* AlB2-type NbB2 [P6/mmm], at 10 GPa: AM05 volume 9 Å³ per atom
* CsPbCl3 (cesium lead chloride) [R3m, no. 160], biaxial ε_∥ = +1%, (0001) plane: SevenNet-l3i5 (machine-learned potential) (remark: doubtful) volume 38 Å³ per atom; vs experiment: unstrained CsPbCl3 (Pm-3m): volume 35.22 Å³/atom (diffraction)
* NbBiSn2O6 [P4/mmm, no. 123]: PBE volume 15 Å³ per atom
* MoV2TiN4 [P-3m1, no. 164], P-3m1 ordered phase, 9% dissimilar pairs: SevenNet-l3i5 (machine-learned potential) volume 10 Å³ per atom
* TiNiCl6 [R3, no. 146], biaxial ε_∥ = +1.5%, (0001) plane: rev-vdW-DF2 volume 23 Å³ per atom
* tausonite (strontium titanate), uniaxially strained by -1.5% along [111]: PBEsol volume 12 Å³ per atom; vs experiment: unstrained SrTiO3 (Pm-3m): volume 11.85 Å³/atom (diffraction)
* NiMgH2 [P4/mmm, no. 123], biaxial ε_∥ = +2%, (001) plane: PBE volume 9 Å³ per atom
* NbW3Se8 [Pmm2], -3% uniaxial strain along [100]: PBE+D3(BJ) volume 20 Å³ per atom